First-principles data

Compound & Symmetry & Case & Theory & Remark & Result & observed \\
\hline
TaCuRhZn & I-4m2 & - & LDA & doubtful: it relaxed to a cell whose proportions differ from the given one's by over 8% & V/N 13.7 Å^3/atom & - \\
anatase TiO2 & - & -0.8% axial strain in the [001] direction & Buckingham (force field) & without LO-TO splitting & highest Γ-point phonon frequency 823 1/cm & unstrained TiO2 (anatase, I41/amd): highest zone-centre phonon 639 cm⁻¹ (powder, Raman) \\